LC-ωPBE predicts that monoclinic ordered Sn0.75Ge0.25Se in Cm (at 1.5 GPa) has a theoretical smallest direct gap of 4.816 eV.
PBEsol gives MgHgS2 in Pmc21 a theoretical smallest direct gap of 1.194 eV.
GW (G0W0 from HSE06) gives Sr2BiSbO6 in R-3 (at 4 GPa) a theoretical smallest direct gap of 4.840 eV.
AM05 gives pyrite-type silica in Pa-3 (at 6 GPa) a theoretical smallest direct gap of 4.733 eV. Experiment gives SiO2 (P42/mnm) at ambient pressure an optical gap of 8.75 eV (single crystal, 290 K, optical absorption threshold).
GLLB-SC gives trigonal ordered Hf0.8Ti0.2S1.2Se0.8 in P3m1 (uniaxial strain ε = +1% along [1-100]) a theoretical smallest direct gap of 0.862 eV.
GW (G0W0 from r2SCAN) gives monoclinic gold tin sulfide Au2SnS3 in Cc a theoretical smallest direct gap of 1.244 eV.
TM predicts that Ag2CdZn3AlGaS8 in P1 has a theoretical smallest direct gap of 1.867 eV.
LDA predicts that tetragonal InAgAt4 in I-4 has a theoretical smallest direct gap of 1.109 eV.
AK13 gives BaGa2S2Se2 in Cccm a theoretical smallest direct gap of 3.185 eV.
HSE06 predicts that SnGeSi4 in I-4m2 (+3.6% shear strain between [110] and [001]) has a theoretical smallest direct gap of 0.775 eV.
HSE12 gives rhombohedral KNbO3 in R3m a theoretical smallest direct gap of 5.308 eV.
HSE06 gives Mg2CdZn2Se5 in R3m (+1.5% biaxial strain in the (0001) plane, other dimensions held) a theoretical smallest direct gap of 2.139 eV.
evGW0@r2SCAN predicts that Na2CdOTe in P4/mmm has a theoretical smallest direct gap of 0.843 eV and a median optical transition energy E_med of 5.036 eV.
TASK gives tetragonal SnAgNaMgS4 in I-4 (uniaxial strain ε = +0.8% along [001]) a theoretical smallest direct gap of 2.667 eV.
TPSSh predicts that rhombohedral scandium aluminum oxide Sc3AlO6 in R-3 has a theoretical smallest direct gap of 5.690 eV.
r2SCAN gives InGa3N4 in Amm2 (-1% biaxial strain in the (001) plane) a theoretical smallest direct gap of 1.157 eV. Experiment gives In0.25Ga0.75N (alloy, wurtzite, P63mc) a band gap of 2.71 eV (film, spectroscopic ellipsometry).
PBEsol predicts that rutile tin dioxide in P4_2/mnm (ε_biax = +0.75% in the (100) plane) has a theoretical smallest direct gap of 0.801 eV. Measurements on unstrained SnO2 (P42/mnm) find a band gap of 3.6 eV (300 K, optical).
PBE0 predicts that orthorhombic ordered Sc0.25Ga0.25Al0.5N in Cmmm (uniaxial strain ε = -1.2% along [100]) has a theoretical smallest direct gap of 4.336 eV.
HSE06 gives hexagonal strontium silver antimonide SrAgSb in P6_3mc (lattice fixed to that of CaAgSb) a theoretical smallest direct gap of 1.247 eV.
PBEsol0 gives cubic TiS2 in Fd-3m a theoretical smallest direct gap of 0.650 eV.
TASK predicts that GaAl2As2Sb in I-4m2 (at 3 GPa) has a theoretical smallest direct gap of 2.057 eV.
HSE06 gives cuprite cuprous oxide (shear strain of +4.5% between the [110] and [001] directions) a theoretical smallest direct gap of 1.912 eV, a strain energy per atom of 1.088 meV atom⁻¹ and a shear stress τ of 0.601 GPa. Measurements on unstrained Cu2O (Pn-3m) find a band gap of 2.0 eV (bulk).
DD-RSH-CAM gives K2CaIBr3 in Cm (+1% uniaxial strain along [010]) a theoretical smallest direct gap of 6.228 eV.
HSE06 gives monoclinic scandium niobium selenide ScNbSe4 in C2/m a theoretical smallest direct gap of 1.194 eV.
HSE06 gives orthorhombic intermetallic BaCaZnBi2 in Cmc2_1 ((001)-plane biaxial strain: +1.5%, cell clamped out of plane) a theoretical smallest direct gap of 0.474 eV.
B1WC gives rhombohedral ZnBe3S2Se2 in R3m ((0001)-plane biaxial strain: -4.5%, cell clamped out of plane) a theoretical smallest direct gap of 3.385 eV.
LMBJ predicts that LiC2HO2 in P-1 (+3% uniaxial strain along [100], other dimensions held) has a theoretical smallest direct gap of 4.434 eV.
HSE06 predicts that Ga5BP6 in Pmm2 has a theoretical smallest direct gap of 1.742 eV.
HSE06 predicts that trigonal SnSi5C6 in P3m1 (ε_biax = -1.6% in the (0001) plane) has a theoretical smallest direct gap of 3.290 eV.
PBE0 gives Bi2O2S in C2/c a theoretical smallest direct gap of 2.971 eV.
WC gives CuAlS2 in P-4m2 (at 9 GPa) a theoretical smallest direct gap of 1.858 eV. As measured, CuAlS2 (chalcopyrite, I-42d) at ambient pressure has a band gap of 3.5 eV (direct).
HSE06 gives monoclinic Cd2Si2P3Bi in C2 a theoretical smallest direct gap of 1.181 eV.